Computed values

| Formula | Space group | Case | Method | Remark | Result | experimental value |
|---|---|---|---|---|---|---|
| CsFeO$_2$ | P2$_1$3 | - | hybrid DFT (HSE06) | - | calculated density 4.85 g/cm^3 | - |
| IrSe$_5$Y$_2$ | Cm | - | a learned potential, on a structure that the potential relaxed and DFT didn't | - | volume of the MLFF-optimized structure without DFT optimization 24.85 A^3/atom; MLIP formation energy (MLIP-relaxed structure, no DFT relaxation) -1.345 eV/atom; MLP-predicted formation energy with respect to competing phases for a structure relaxed by the MLP only, without DFT 180 meV/atom | - |
| Br$_6$FeMn$_2$ | Pnnm | - | r²SCAN+rVV10 | - | average volume per atom 25.1 A^3/atom | - |
| O$_5$Pt$_3$Rh | Pm | - | DFT (r2SCAN) | - | average volume per atom 12.4 A^3/atom | - |
| O$_6$SbScTi | P321 | - | r²SCAN+rVV10 | - | calculated density 5.15 g/cm^3; formation energy with respect to competing phases 51 meV/atom; atomisation energy per atom 6.05 eV/atom | - |
| Ag$_2$O$_5$RuSc | Cm | - | DFT (r2SCAN) | - | calculated density 6.14 g/cm^3; formation energy with respect to competing phases 20 meV/atom; atomisation energy per atom 4.90 eV/atom; electronic DOS g(E$_F$) 0.17 per eV per atom | - |
| Ag$_3$AlGe$_2$ | P3 | - | DFT (r2SCAN) | - | computed VBM–CBM gap 0.00 eV | - |
| LiFe3PdGa3Al2 | P4/nmm | - | DFT (PBEsol) | - | calculated density 7.24 g/cm^3; electronic DOS g(E$_F$) 0.68 per eV per atom | - |
| Cs2NiFeO4 | P21/c | - | r²SCAN+U | - | calculated density 5.08 g/cm^3; formation energy with respect to competing phases 39 meV/atom | - |
| BaMo2O4 | Fd-3m | - | r²SCAN+U | - | computed VBM–CBM gap 2.61 eV | - |
| Ga$_4$Sc | I4/mmm | NSP calculation | DFT (r2SCAN) | - | formation energy -0.39 eV/atom | - |
| silver antimonate (AgSbO$_3$) | Pn$\bar{3}$ | - | DFT (r2SCAN) | - | calculated density 6.63 g/cm^3; formation energy with respect to competing phases 47 meV/atom; atomisation energy per atom 3.89 eV/atom | - |
| CuNSr | P4$_2$/mmc | - | DFT (r2SCAN) | - | average volume per atom 17.3 A^3/atom | CuNSr (Pnma): volume 17.92 Å³/atom (diffraction) |
| Ca$_2$TaTe$_4$ | Pbam | - | DFT (r2SCAN) | - | average volume per atom 31.0 A^3/atom | - |
| Cu$_3$HfO$_5$ | P2$_1$ | - | DFT (r2SCAN) | - | computed direct gap E$_g$^dir 0.99 eV | - |
| Cu15O12(AsO4)2 | P-1 | - | DFT (r2SCAN) | - | calculated density 5.95 g/cm^3; atomisation energy per atom 4.12 eV/atom | - |
| MnO$_4$Te | I4$_1$md | - | a test of r²SCAN+U's magnetic order (no splitting calculated) | not an altermagnet | mean AM spin splitting at the HSE06 level 0.000 eV | - |
| Al$_3$Cu$_3$Ni$_2$S$_8$ | P1 | - | DFT (r2SCAN) | - | formation energy -0.82 eV/atom | - |
| Ni$_8$Sc$_5$Y$_3$ | Pm$\bar{3}$m | - | DFT (r2SCAN) | - | G 41.6 GPa; E-modulus 110 GPa | - |
| VCu2Zn | P4/m | - | DFT (r2SCAN) | - | net magnetization 0.00 Bohr magnetons per atom | - |
| BaMnIrO6 | P-31c | - | DFT (r2SCAN) | - | average volume per atom 14.4 A^3/atom | - |
| Pa<sub>2</sub>GaAs | Cmcm | - | DFT (r2SCAN) | - | formation energy -0.67 eV/atom | - |
| CoS | P42/mnm | - | DFT (r2SCAN) | - | bulk modulus B 51 GPa | - |
| Co$_3$Si$_5$ | I4/m | - | DFT (r2SCAN) | the magnetic order is undecided | largest atomic magnetic moment 0.49 μ_B; saturation magnetization 0.04 T; absolute spin polarisation at the Fermi level 1 %; energy by which FM order is favored over the best competing order 1 meV per magnetic atom | - |